In the lab, Ba3Nb2O8 (R-3m) shows a = 6.048, c = 21.289 Å (diffraction). GGA-PBEsol gives palmierite-type Ba3Nb2O8 (R-3m) a unit-cell edge length a of 6.010 Å and a c-axis length of 21.17 Å.
r²SCAN gives Au_Al in rhombohedral BiAlO3 (R3c, #161) (1 out of 8) a unit-cell edge length a of 5.454 Å, a c-axis length of 13.48 Å, a mean dopant–neighbour distance over the 6 closest atoms of 2.151 Å and a volume change per atom of 4.015 %.
r²SCAN predicts that Y2HfO5 (C2/c, #15) has a unit-cell edge length a of 11.78 Å, a lattice constant b of 5.483 Å and a c-axis length of 7.630 Å.
r²SCAN predicts that Cu2CdGeSe2Te2 (Fmm2, #42) has a unit-cell edge length a of 8.447 Å, a lattice constant b of 8.490 Å and a c-axis length of 11.52 Å.
r²SCAN gives Ni_Cu in CuAlSnSe4 (Imma, #74) (1 out of 4) a unit-cell edge length a of 7.540 Å, a lattice constant b of 7.699 Å, a c-axis length of 10.76 Å, a mean dopant–neighbour distance over the 4 closest atoms of 2.410 Å and a volume change per atom of -0.055 %.
r²SCAN predicts that Cr_Fe in CaMnFeSi2 (I-4m2, #119) (1 out of 5) has a unit-cell edge length a of 3.906 Å, a c-axis length of 10.55 Å, a mean dopant–neighbour distance over the 4 closest atoms of 2.411 Å and a volume change per atom of 1.821 %.
r²SCAN predicts that I_Te (site 1 of 2) in SrCa5Te6 (C2/m, #12) (1 out of 18) has a unit-cell edge length a of 7.876 Å, a lattice constant b of 13.65 Å, a c-axis length of 7.874 Å, a mean dopant–neighbour distance over the 6 closest atoms of 3.340 Å and a volume change per atom of -0.255 %.
r²SCAN gives Li substituting for Mg in CaMg2Au2 (I4/mmm) (1 in 10) a unit-cell edge length a of 4.215 Å, a c-axis length of 12.41 Å, a mean dopant–neighbour distance over the 8 closest atoms of 2.825 Å and a volume change per atom of -0.881 %.
GGA-PBEsol gives a (100) film of GdVO4 (about 7 Å thick) a unit-cell edge length a of 6.293 Å, a lattice constant b of 7.187 Å, a mean nearest-neighbor separation of 1.796 Å and a distance between the outermost atomic planes of 6.105 Å.
r²SCAN predicts that Hf_Zr in Zr2PdAl3 (R-3m, #166) (1 out of 8) has a unit-cell edge length a of 5.336 Å, a c-axis length of 12.62 Å, a mean dopant–neighbour distance over the 16 closest atoms of 3.122 Å and a volume change per atom of -0.316 %.
r²SCAN predicts that Y2Ir3PdGa4 (C222) has a unit-cell edge length a of 5.866 Å, a lattice constant b of 5.868 Å and a c-axis length of 10.43 Å.
r²SCAN predicts that La substituting for Sr in Sr3Ni4Sb4 (I-42m) (1 in 9) has a unit-cell edge length a of 7.937 Å, a c-axis length of 7.913 Å, a mean dopant–neighbour distance over the 8 closest atoms of 3.251 Å and a volume change per atom of -0.198 %.
GGA-PBEsol predicts that Fe_Mn (site 2 of 2) in Mn6GaGe (P-6m2, #187) (1 out of 18) (remark: doubtful) has a unit-cell edge length a of 5.069 Å, a c-axis length of 4.106 Å, a mean dopant–neighbour distance over the 12 closest atoms of 2.531 Å and a volume change per atom of 1.309 %.
r²SCAN predicts that Sn_Al in AlB2N2P (I-4m2, #119) (11.1% Sn doping) has a unit-cell edge length a of 3.008 Å, a c-axis length of 12.67 Å, a mean dopant–neighbour distance over the 4 closest atoms of 2.015 Å and a volume change per atom of 2.020 %.
rVV10 gives Hf3V2Se10 (P-1) a unit-cell edge length a of 3.663 Å, a lattice constant b of 8.844 Å and a c-axis length of 11.48 Å.
r²SCAN gives a substitutional Rb impurity at the K site in beta1-ThK2F6 (site fraction 1/12) a unit-cell edge length a of 6.587 Å, a c-axis length of 3.820 Å, a mean dopant–neighbour distance over the 9 closest atoms of 2.833 Å and a volume change per atom of 0.855 %.
r²SCAN predicts that YMn4Si2 (Cmmm) has a unit-cell edge length a of 3.863 Å, a lattice constant b of 12.91 Å and a c-axis length of 3.840 Å.
Experimentally, Na4MgGe2Se6 (C2) has a = 7.722, b = 11.994, c = 7.096 Å (on the paper's own axes). r²SCAN predicts that Na4MgGe2Se6 (C2, #5) has a unit-cell edge length a of 7.725 Å, a lattice constant b of 11.97 Å and a c-axis length of 7.094 Å.
As measured, Cu2V2O7 (Fdd2) has a = 8.402, b = 20.67, c = 6.444 Å (alpha, orthorhombic, powder XRD, on the paper's own axes) and a density of 3.969 g/cm³ (α, single crystal, measured density). HSE gives blossite (Cu2V2O7) (remark: not the ground state) a unit-cell edge length a of 8.783 Å, a lattice constant b of 20.53 Å, a c-axis length of 6.360 Å, a mass per unit volume of 3.950 g/cm3, a mean nearest-neighbor separation of 1.724 Å and a closest atom–atom distance of 1.636 Å.
r2SCAN+rVV10 gives Bi_Hg in HgO (P3_221, #154) (1 out of 12) a unit-cell edge length a of 3.563 Å, a c-axis length of 8.760 Å, a mean dopant–neighbour distance over the 2 closest atoms of 2.274 Å and a volume change per atom of -0.596 %.
r²SCAN gives La8Ge5Sb (I-4) a unit-cell edge length a of 9.472 Å and a c-axis length of 9.412 Å.
r²SCAN gives Ag2Cu7 (P-31m, #162) a unit-cell edge length a of 4.581 Å and a c-axis length of 6.365 Å.
r²SCAN gives an ultrathin sheet of Mn2GeI6 a unit-cell edge length a of 7.278 Å and a distance between the outermost atomic planes of 3.345 Å.
r²SCAN predicts that Ta2RuCoSi2 (R-3m, #166) has a unit-cell edge length a of 3.931 Å, a c-axis length of 21.72 Å, a mass per unit volume of 9.906 g/cm3, a mean nearest-neighbor separation of 2.489 Å and a closest atom–atom distance of 2.487 Å.
r²SCAN predicts that Pb_In (site 2 of 4) in In4Ga2AsSb5 (P3m1, #156) (1 out of 12) has a unit-cell edge length a of 4.491 Å, a c-axis length of 22.20 Å, a mean dopant–neighbour distance over the 4 closest atoms of 2.921 Å and a volume change per atom of 0.950 %.
GGA-PBEsol gives Mg_In (5-fold site) in CaAg2In2 (Fmmm, #69) (1 out of 12) a unit-cell edge length a of 6.102 Å, a lattice constant b of 6.112 Å, a c-axis length of 24.90 Å, a mean dopant–neighbour distance over the 5 closest atoms of 2.744 Å and a volume change per atom of -0.051 %.
r²SCAN predicts that P_B in Co21Ga2B6 (Fm-3m, #225) (1 out of 6) has a unit-cell edge length a of 10.49 Å, a mean dopant–neighbour distance over the 8 closest atoms of 2.162 Å and a volume change per atom of 2.678 %.
r²SCAN predicts that Mo_V in ZrVAg (P4/nmm, #129) (1 out of 8) has a unit-cell edge length a of 3.100 Å, a c-axis length of 11.19 Å, a mean dopant–neighbour distance over the 4 closest atoms of 2.568 Å and a volume change per atom of 0.558 %.
r²SCAN predicts that Zr substituting for Fe in L12 Ni3Fe (Pm-3m) (1 in 8) has a unit-cell edge length a of 3.543 Å, a mean dopant–neighbour distance over the 12 closest atoms of 2.584 Å and a volume change per atom of 2.576 %.
GGA-PBEsol gives ordered BaHf0.75Ti0.25O3 (Amm2, #38) a unit-cell edge length a of 16.35 Å, a lattice constant b of 5.849 Å and a c-axis length of 5.867 Å.
r²SCAN gives ordered Mg0.25Cd0.625Hg0.125Te (Cm, #8) a unit-cell edge length a of 16.02 Å, a lattice constant b of 9.240 Å, a c-axis length of 8.005 Å and a lattice parameter β (conventional cell) of 109.5 deg.
r²SCAN predicts that Zn_Au in NaAuGe (Imm2, #44) (1 out of 8) has a unit-cell edge length a of 4.427 Å, a lattice constant b of 7.186 Å, a c-axis length of 7.561 Å, a mean dopant–neighbour distance over the 3 closest atoms of 2.576 Å and a volume change per atom of -0.461 %.